When a two-dimensional crystal of BiSbS3 (bilayer, parallel stacking, S over S) is calculated with PET-MAD-S 1.6+D3(BJ) (machine-learned potential), the interlayer binding energy of the bilayer is 0.169 J/m².
When CoFe (space group P-6m2) is calculated with MEAM (force field), the atomic volume is 11 Å^3/atom. In experiments on CoFe (Pm-3m), the volume is 11.66 Å³/atom (diffraction).
When a sheet of InS (two layers, turned 180°, S over S) is calculated with r2SCAN+D3(BJ), the E_vac − E_CBM is 4.5 eV.
We ran optB88-vdW on a two-dimensional crystal of zirconium ditelluride (bilayer, 0° twist, Te over deeper-lying Te) and found that its calculated VBM–CBM gap is 0.0 eV.
We ran PBEsol on NaAgCl2 (space group P4/mmm) (superlattice, 3/3 stacking) and found that its calculated VBM–CBM gap is 1.4 eV.
We ran LDA on GeSnSSe (space group P4/mmm) and found that its formation energy from the elements is -0.3 eV/atom.
We ran SevenNet-l3i5 (machine-learned potential) on TaWMo2As2P2 (space group Pmm2) (superlattice, 2/2 stacking) and found that its Hill shear modulus is 70.31 GPa, its Hill-averaged Young's modulus is 185.1 GPa, its ν_VRH is 0.316, its polycrystalline longitudinal elastic wave velocity v_l is 5.099 km/s, its v_t (polycrystal) is 2.643 km/s and its elastic-constant Debye temperature T_D is 350.6 K.
When SrTiO3 (space group P4mm) is calculated with PBE, the atomic volume is 12 Å^3/atom. Experimentally, SrTiO3 (Pm-3m) has a volume of 11.91 Å³/atom (diffraction).
When Cu6GaSn (space group P-6m2) (1 + 1 superlattice) is calculated with PBEsol, the near-Fermi-level density of states (DOS, window half-width ≈ 0.4 eV) is 0.313 states/eV per atom.
We ran PBE on Ta4CN2 (space group I-4m2) and found that its near-Fermi-level density of states (DOS, window half-width ≈ 0.4 eV) is 0.391 states/eV per atom.
When In2GaAlO6 (space group R3) is calculated with PBE, the orientationally averaged effective hole mass (harmonic average) is 1.761 m₀.
We ran PBE+D3(BJ) on a two-dimensional crystal of vanadium disulfide (bilayer, parallel stacking, S over V) and found that its near-Fermi-level density of states (DOS, window half-width ≈ 0.2 eV) is 0.728 states/eV per atom and its interlayer binding energy of the bilayer is 0.532 J/m².